Calculated properties

- Sr2Co2O5 in Pmmm: r²SCAN maximum local magnetic moment 2.57 Bohr magnetons, E(lowest non-FM order) − E(FM) -273 meV per magnetic atom [measured: SrCoO2.5 (Ima2): ordered moment = 3.12 μB (for Co, give or take 0.13, the larger of two, on the octahedral site, at 10 K, by neutron diffraction, on a powder)]
- Sr2FeRuO6 in C2/m, monoclinic: r²SCAN maximum local magnetic moment 3.77 Bohr magnetons, magnetization 0.00 T, E(lowest non-FM order) − E(FM) -58 meV per magnetic atom
- LaCoO2 in R-3m, rhombohedral: r2SCAN+U maximum local magnetic moment 1.80 Bohr magnetons, magnetization 0.00 T, E(lowest non-FM order) − E(FM) -8 meV per magnetic atom
- LiMoF4 in P2/c: HSE maximum local magnetic moment 1.64 Bohr magnetons, magnetization 0.00 T
- Fe2V4O13 in P4/m, tetragonal: r2SCAN+U maximum local magnetic moment 3.66 Bohr magnetons, magnetization 0.00 T, E(lowest non-FM order) − E(FM) -192 meV per magnetic atom
- Cs3VCl2F4 in P4/mmm, tetragonal: r2SCAN+U maximum local magnetic moment 1.50 Bohr magnetons, magnetization 0.00 T, E(lowest non-FM order) − E(FM) -16 meV per magnetic atom
- CoCrO(AsO4) in C2/c, monoclinic: r2SCAN+U maximum local magnetic moment 2.62 Bohr magnetons, magnetization 0.00 T, E(lowest non-FM order) − E(FM) -11 meV per magnetic atom
- Fe3CoP2 in Pmc21, orthorhombic: r²SCAN maximum local magnetic moment 2.59 Bohr magnetons, magnetization 0.94 T, abs(P(EF)) 47 %, E(lowest non-FM order) − E(FM) 83 meV per magnetic atom
- SrNiSi2O6 in I4, tetragonal: r2SCAN+U maximum local magnetic moment 1.70 Bohr magnetons, magnetization 0.00 T, E(lowest non-FM order) − E(FM) -1 meV per magnetic atom
- LuAc2WO6 in P21/c, monoclinic: r2SCAN+U maximum local magnetic moment 1.49 Bohr magnetons, magnetization 0.00 T, E(lowest non-FM order) − E(FM) -6.4 meV per magnetic atom
- Cs2PtIrO4 in C2/m, monoclinic: r²SCAN (remark: the magnetic order is undecided) maximum local magnetic moment 0.21 Bohr magnetons, magnetization 0.03 T, abs(P(EF)) 54 %, E(lowest non-FM order) − E(FM) 0.0 meV per magnetic atom
- VMnNi2As2 in P-4m2: r²SCAN maximum local magnetic moment 3.91 Bohr magnetons, magnetization 0.79 T, abs(P(EF)) 100 %, E(lowest non-FM order) − E(FM) 57 meV per magnetic atom
- Cu3ScS3 in P63/mmc, hexagonal: HSE maximum local magnetic moment 0.07 Bohr magnetons, magnetization 0.02 T
- Fe3CuN in Pm-3m: r²SCAN maximum local magnetic moment 2.51 Bohr magnetons, magnetization 1.72 T, abs(P(EF)) 74 %, E(lowest non-FM order) − E(FM) 21.4 meV per magnetic atom [measured: Fe3CuN (Pm-3m): saturation magnetisation = 1.6992 T (300 K, 10 nm thick polycrystalline film)]
- LaMnAl in Amm2, orthorhombic: r²SCAN maximum local magnetic moment 4.17 Bohr magnetons, magnetization 0.17 T, abs(P(EF)) 17 %, E(lowest non-FM order) − E(FM) -128 meV per magnetic atom
- Li3V2O5 in P21/m, monoclinic: r2SCAN+U maximum local magnetic moment 1.46 Bohr magnetons, magnetization 0.00 T, E(lowest non-FM order) − E(FM) -34.6 meV per magnetic atom